Crystal & Symmetry & System & Method & Remark & Result & observed \\
\hline
K2Cu3Ge5O14 & P-1 & Pb substituting for Ge (site 3 of 3), 1 in 5 & MS0 & doubtful: it includes the strain energy of another functional's geometry & energy of substitution 3.8 eV & - \\
Pd4Au5 & Immm & (001) surface, 11.9 Å film & PET-OMat-S (machine-learned potential) & - & surface energy 1.4 J m-2 & - \\
magnesium orthotitanate & P-1, no. 2 & - & HSE & - & computed band gap Eg 4.3 eV & - \\
La2Zn3Al6(10-10) surface & P-62m, no. 189 & 13.4 Å film & GGA-PBEsol & - & surface energy 1.4 J m-2 & - \\
NbW3Mo2(010) surface & Imma, no. 74 & 9.5 Å film & HSE & - & work function φ 4.2 eV & - \\
hexagonal gallium(II) sulfide & - & Si substituting for Ga, 1 in 16 & rMS-RPBEl & doubtful: it includes the strain energy of another functional's geometry & energy of substitution 1.8 eV & - \\
Zr3Pt3ZnAl2(010) surface & Amm2, no. 38 & 6.1 Å film & r²SCAN & - & average distance from each atom to its closest neighbor 2.650 Å; height difference between the highest and lowest nuclei in the film 4.494 Å; shortest nearest-neighbor distance 2.604 Å & - \\
LaScNi4 & P6/mmm, no. 191 & - & BEEF-vdW & - & E_f -0.4 eV atom⁻¹ & - \\
PdAgF6 & P-1, no. 2 & O substituting for F (site 1 of 6), 1 in 36 & SOGGA & doubtful: the average over energy may be far from the value at the Fermi level itself, and can even change the other way & density of electronic states g(E) within roughly 0.4 eV on either side of the Fermi level 0.547 states/eV per atom & - \\
CuRh2O4 & Fd-3m & S substituting for O, 1 in 16 & r²SCAN & - & total spin magnetic moment of the cell 3.934 μ_B; max. atomic spin moment ms 0.421 μ_B & - \\
chromium aluminum carbide(11-20) surface & R-3m, no. 166 & 7.0 Å film & HSE12s & - & computed band gap Eg 0.0 eV & bulk Cr2AlC (P63/mmc): band gap 0 eV (a metal, no gap) \\
Ba5Bi2O2(010) surface & C2/m, no. 12 & 8.3 Å film & HSE & - & computed band gap Eg 0.2 eV & - \\
YHfP2 & - & thin (11-20)-oriented layer, about 8 Å thick (on the ordered crystal's own axes) & rev-vdW-DF2+U+SOC & - & density of electronic states g(E) within roughly 0.2 eV on either side of the Fermi level 0.429 states/eV per atom & - \\
Cs4RhO4 & C2/m & - & MACE-MPA-0 (machine-learned potential) & - & cell volume per atom 26 Å³ per atom & - \\
Ti4PbSn & Amm2, no. 38 & - & r²SCAN & - & lattice constant a 5.659 Å; unit-cell edge length b 4.772 Å; lattice parameter c 8.265 Å; density ρ 7.699 g/cm³; average distance from each atom to its closest neighbor 2.765 Å; average nearest-neighbor distance around Pb (CN = 11) 2.961 Å & - \\
AgZn2AlSe4 & I-42m, no. 121 & - & TM & doubtful: it includes the strain energy of another functional's geometry & E_f -0.6 eV atom⁻¹ & - \\
Y5PdIn4(110) surface & P4/mmm, no. 123 & 7.4 Å film & DFT-LDA & - & density of electronic states g(E) within roughly 0.2 eV on either side of the Fermi level 0.995 states/eV per atom & - \\
indium tantalate & I41md, no. 109 & neutral Ta on the In site, 24-atom cell & GGA-PBEsol & doubtful: the moment doesn't fit the electron count, so bands are partly filled on this k-mesh & total spin magnetic moment of the cell 1.078 μ_B; max. atomic spin moment ms 0.311 μ_B & - \\
TaPt2S2Se4 & P3m1 & neutral S-on-Se antisite (site 2 of 4), 36-atom cell & rVV10 & - & density of electronic states g(E) within roughly 0.4 eV on either side of the Fermi level 0.307 states/eV per atom & - \\
Sr2CuO2Br(11-20) surface & R-3m, no. 166 & 8.0 Å film & r²SCAN & - & ionization potential (IP) 3.3 eV & - \\
RuRh4 & C2/m & neutral Ru-on-Rh antisite, 30-atom cell, Rh-rich & MACE-MPA-0 (machine-learned potential) & - & formation energy E_f 0.0 eV & - \\
WMoS3Se & Pmn21, no. 31 & two-dimensional crystal, 1 layer & HSE06+D3 & - & energy of cleavage 0.4 J m-2 & - \\
MgZn4Se4Te(100) surface & Imm2, no. 44 & 8.2 Å film & r²SCAN & - & computed band gap Eg 2.2 eV & - \\
ZrRh3Zn2 & P-3m1 & - & r²SCAN & - & E_f -0.7 eV atom⁻¹ & - \\